DFT results

1. CdCl2-type Cl2Fe: PBE+D3 (remark: D3 may have made this false) energy of formation -0.87 eV per atom [expt.: formation enthalpy = -341.79 kJ/mol (298.15 K)]
2. TlCuSe2 in I-42d: optB88-vdW energy of formation -0.21 eV per atom [expt.: formation enthalpy = -98 kJ/mol, or -0.254 eV per atom (at 298 K, by electromotive force measurements)]